formula  symmetry  case  method  result  lab value
Ca₂SbVO₆  No. 87  -  PBE  volume 12.1 Å³/atom  -
SnBi₂S₂Te₂  No. 119  -  MACE-MPA-0 (machine-learned potential)  volume 30.6 Å³/atom  -
L12 AuCu3  Pm-3m  -  LDA+SOC  volume 12.3 Å³/atom  volume 13.08 Å³/atom (diffraction)
ScBN₂  No. 187  at the lattice parameters of AlBN₂  LDA  density of states within about 0.2 eV of the Fermi energy 0.418 states/eV per atom; average Fermi velocity 2.866 10⁵ m/s  -